CsEr6CI12 (R-3): calculated and measured properties

Volume. Calculations give 37.43 Å³/atom with HSE, 36.98 Å³/atom with r²SCAN and 35.43 Å³/atom with r²SCAN+rVV10. Experiment gives 36.84 Å³/atom (diffraction).